DFT results

Pt2Ir in I4/mmm; MS2; calculated band gap 0.0 eV
Ti6Si2C in P4/mmm; optPBE-vdW; volume 15 Å³ per atom
HfZnN2 in I-42d; optB88-vdW (remark: doubtful: it includes the strain energy of another functional's geometry); formation energy -1.1 eV per atom
anti-La2O3-type Mg3Sb2, +1% uniaxial strain along [0001]; DFT (PBEsol) (remark: doubtful: the gap is so narrow that the bands may be crossed or inverted); calculated smallest direct gap 1.121 eV
Rb4SeTe in R-3m, -3.6% biaxial strain in the (11-20) plane, other dimensions held; GW (G₀W₀@r2SCAN); calculated band gap 3.5 eV
ScAcTeO6 in P312, -2% uniaxial strain along [0001]; hybrid DFT (HSE06) (remark: without LO-TO splitting); highest zone-center phonon 726 cm⁻¹
VHfI6 in C2/m, +1.5% biaxial strain in the (0001) plane; DFT (LDA); largest spin moment on one atom 2.687 μB
Ru2Si in Fm-3m; DFT (r2SCAN); density 8.746 g/cm³; mean distance to the nearest neighbour 2.421 Å; lattice constant a 5.592 Å; mean distance from the Ru site to its 4 nearest neighbours 2.421 Å; vs experiment: Ru2Si (orthorhombic, Pnma): density = 9.75 g/cm³
RhAl2 in Pmmm, on the lattice of Al2Cu; rev-vdW-DF2; density of states within about 0.2 eV of the Fermi level 0.320 states/eV per atom
YNiIn2 in Cmcm; PET-OMat-S (machine-learned potential); volume 21 Å³ per atom; vs experiment: volume = 20.52 Å³/atom (diffraction)
TiSi2C3 in P3m1, +0.5% biaxial strain in the (10-10) plane; DFT (r2SCAN); lowest optical phonon at the zone centre (negative if imaginary) 141.4 cm⁻¹; mean lattice thermal conductivity at 300 K 131.4 W/(m K); lattice thermal conductivity across the c axis at 300 K 165.2 W/(m K); lattice thermal conductivity along the c axis at 300 K 63.91 W/(m K); mean lattice thermal conductivity at 300 K with a single isotope of each element 149.4 W/(m K)
Ru2HfZr in P4/mmm; DFT (PBEsol); formation energy -0.7 eV per atom
AlGaInSc in Pmmm; PET-MAD-S 1.6 (machine-learned potential); formation energy -0.4 eV per atom
Hg2Cd2SeTe3 in Pmm2; N12; volume 33 Å³ per atom
MgScZr2C in P4/mmm; PET-OMAD-S (machine-learned potential) (remark: without LO-TO splitting); highest zone-center phonon 519 cm⁻¹
Ti4Ir3RhSb4 in P-43m; DFT (r2SCAN); calculated band gap 1.1 eV